Within DFT-r2SCAN, rhombohedral Ti$_{5}$Si [R32] (at 5 GPa) is found to have a length of lattice vector a of 4.968 angstrom, a c of 13.14 angstrom, a mass density of 4.742 g/cm^3, an average nearest-neighbour interatomic distance of 2.697 angstrom and a shortest interatomic distance involving Ti of 2.643 angstrom.
monoclinic SnS$_{3}$ [P2$_{1}$/m] (at 1.5 GPa) was studied in GW (G₀W₀@HSE06), where its threshold energy for strong absorption (10 per micrometer) equals 1.440 eV, its reflectance R at λ = 589 nm equals 42.42 %, its index of refraction at 589 nm equals 3.739, its extinction coefficient κ (λ = 589 nm) equals 1.875, its index of refraction at 193 nm equals 1.875 and its extinction coefficient κ (λ = 193 nm) equals 1.742.
trigonal NiPdCs$_{2}$H$_{6}$ [P$\bar{3}$m1] was studied in OFR2, where its V/N equals 16.1 Å³/atom.
cubic BiBa$_{3}$O [Pm$\bar{3}$m] was studied in MN12-SX, where its near-Fermi-level density of states (DOS, window half-width ≈ 0.2 eV) equals 0.527 states/eV per atom.
orthorhombic chlorine azide [Cmc2$_{1}$] (at 4 GPa) was studied in rev-vdW-DF2, where its m$_{h}$* (harmonic average over directions) equals 4.963 m₀.
trigonal HfSrP$_{2}$O$_{8}$ [P$\bar{3}$m1] was studied in DFT-HSE06, where its length of lattice vector a equals 5.215 angstrom, its c equals 7.130 angstrom, its mass density equals 4.509 g/cm^3 and its average nearest-neighbour interatomic distance equals 1.667 angstrom.
trigonal TaTiZr$_{2}$S$_{8}$ [P$\bar{3}$m1] was studied in DFT-HSE06, where its calculated E$_{g}$ equals 0.00 eV.
Within DFT-PBEsol, tetragonal ordered EuRhAl$_{4}$Si$_{0.5}$Ge$_{1.5}$ [I4mm] (at 16 GPa) is found to have a near-Fermi-level density of states (DOS, window half-width ≈ 0.4 eV) of 0.522 states/eV per atom and a highest spin magnetic moment among all atomic sites of 6.489 μB.
Within r2SCAN+rVV10, cubic SnMn$_{3}$ [Fm$\bar{3}$m] (-4.5% uniaxial strain along [001]) (remark: not the ground state) is found to have a near-Fermi-level density of states (DOS, window half-width ≈ 0.2 eV) of 0.784 states/eV per atom, a mean magnitude of the group velocity on the Fermi surface of 3.709 10⁵ m/s, a spin polarization around the Fermi energy of -53.75 % and a highest spin magnetic moment among all atomic sites of 3.894 μB. In experiments on unstrained SnMn3 (P63/mmc), the ordered moment is 3 μB (for Mn, by neutron diffraction).
Within PET-OMat-S (machine-learned potential), orthorhombic AlHgZr$_{2}$ [Amm2] is found to have a heat of formation of -0.28 eV atom⁻¹.
Within MACE-MPA-0 (machine-learned potential), rhombohedral potassium azide [R$\bar{3}$m] is found to have a shear modulus (VRH average) of 6.02 GPa, an aggregate Young's modulus Y (VRH) of 16.75 GPa, a second-order elastic constant C$_{11}$ of 28.61 GPa, a second-order elastic constant C$_{12}$ of 17.07 GPa, a second-order elastic constant C$_{13}$ of 27.81 GPa and a second-order elastic constant C$_{33}$ of 65.81 GPa.
trigonal CdGe$_{3}$C$_{2}$ [P3m1] was studied in DFT-PBEsol, where its V/N equals 16.5 Å³/atom.
Within DFT-r2SCAN, Pb5GeSe3S3 [P4/mmm] (remark: without LO-TO splitting) is found to have a highest-frequency Γ mode without LO–TO splitting of 194 cm-1.
Within PET-OMat-S (machine-learned potential), orthorhombic Ru$_{5}$Co [Amm2] is found to have a heat of formation of 0.06 eV atom⁻¹.
rhombohedral Cu$_{2}$AgBa [R$\bar{3}$m] was studied in PET-OMat-S (machine-learned potential), where its K$_{0}$ equals 41 GPa.
Within DFT-HSE06, LiAgSr2Te2F2 [P-4m2] is found to have a V/N of 22.6 Å³/atom.
Within DFT-PBEsol, tetragonal Zn$_{3}$Pt$_{4}$Ag [I4/mmm] is found to have a lowest q = 0 optical phonon frequency ν$_{opt}$ (minus sign if imaginary) of 75.15 cm-1, a reflectance R at λ = 589 nm of 54.82 %, an index of refraction at 589 nm of 2.621, an extinction coefficient κ (λ = 589 nm) of 3.177, an index of refraction at 193 nm of 1.752 and an extinction coefficient κ (λ = 193 nm) of 1.718.
W2MoRh [R-3m] was studied in DFT-PBEsol, where its near-Fermi-level density of states (DOS, window half-width ≈ 0.2 eV) equals 1.117 states/eV per atom and its mean magnitude of the group velocity on the Fermi surface equals 3.860 10⁵ m/s.
Within SCAN+rVV10, trigonal ordered MgS$_{0.125}$Se$_{0.875}$ [P3m1] is found to have a calculated minimum direct energy gap of 3.318 eV.
Within mBEEF, tetragonal Fe$_{5}$Ta$_{4}$Ti [P4/mmm] (-2.4% biaxial strain in the (001) plane) (remark: doubtful) is found to have a near-Fermi-level density of states (DOS, window half-width ≈ 0.2 eV) of 0.644 states/eV per atom, a spin polarization around the Fermi energy of 58.28 % and a highest spin magnetic moment among all atomic sites of 1.411 μB.
Within DFT-r2SCAN, Ag3AsSe3 [R3c] (on the lattice of Ag3AsS3) is found to have a m$_{h}$* (harmonic average over directions) of 0.346 m₀.
Within DFT-PBEsol, monoclinic NiCoZr$_{2}$Si$_{2}$ [C2/m] (+1.5% uniaxial strain along [100]) is found to have a near-Fermi-level density of states (DOS, window half-width ≈ 0.2 eV) of 0.591 states/eV per atom, an E$_{strained}$ − E$_{unstrained}$ of 2.921 meV per atom and a uniaxial stress (+ tensile, − compressive) of 4.062 GPa.
Al2GeSe [I-42d] (-0.8% biaxial strain in the (001) plane) was studied in optB88-vdW, where its calculated minimum direct energy gap equals 1.365 eV.
pyrite iridium(IV) oxide (+3% biaxial strain in the (001) plane) was studied in mBEEF, where its near-Fermi-level density of states (DOS, window half-width ≈ 0.4 eV) equals 0.644 states/eV per atom.